DFT results

DFT (r2SCAN) run on lead silicide Pb3Si5 (space group Amm2, orthorhombic) finished: density of states within about 0.2 eV of the Fermi level = 0.178 states/eV per atom
DFT (PBE) run on B3NPAs (space group P3m1, trigonal) finished: density = 3.971 g/cm³, mean distance to the nearest neighbour = 1.812 Å, lattice constant a = 3.111 Å, lattice constant c = 7.601 Å, mean distance from the B site to its first shell of neighbours = 1.897 Å
revPBE run on silver indium lead antimonide Ag3In3PbSb (space group Pm, monoclinic) finished: density of states within about 0.2 eV of the Fermi level = 0.393 states/eV per atom
DFT (r2SCAN) run on zirconium niobium aluminum carbide ZrNb3Al2C2 (space group P3m1, trigonal) finished: theoretical band gap = 0.0 eV
DFT (PBEsol) run on Pd-Cu-Sn compound Pd3Cu3Sn2 (space group Pmm2, orthorhombic) finished: formation energy = -0.3 eV/atom
DFT (PBE) run on hafnium titanium nitride Hf3TiN4 (space group R-3m, rhombohedral) finished: volume = 11 Å³/atom
DFT (PBE) run on O3-type sodium thiochromite finished: volume = 18 Å³/atom [measured: volume = 17.77 Å³/atom (300 K, diffraction)]
DFT (PBEsol) run on titanium niobium nitride TiNb7N8 (space group Pmmm, orthorhombic) finished: volume = 10 Å³/atom
DFT (r2SCAN) run on In5PAs4 (space group R3m, rhombohedral) finished: density = 5.378 g/cm³, mean distance to the nearest neighbour = 2.617 Å, lattice constant a = 4.292 Å, lattice constant c = 52.53 Å, mean distance from the In site to its 4 nearest neighbours = 2.628 Å
DFT (r2SCAN) run on Sc3AlO6 (space group R-3), on the lattice of AlIn3O6 finished: theoretical band gap = 4.5 eV
DFT (r2SCAN) run on hafnium zirconium nitride HfZrN2 (space group P-6m2, hexagonal) finished: density of states within about 0.2 eV of the Fermi level = 0.236 states/eV per atom
DFT (PBEsol) run on hafnium zirconium vanadium selenide Hf2ZrV2Se10 (space group R3m, rhombohedral) finished: density = 7.034 g/cm³, mean distance to the nearest neighbour = 2.691 Å, lattice constant a = 4.336 Å, lattice constant c = 58.28 Å, mean distance from the Se site to its first shell of neighbours = 2.971 Å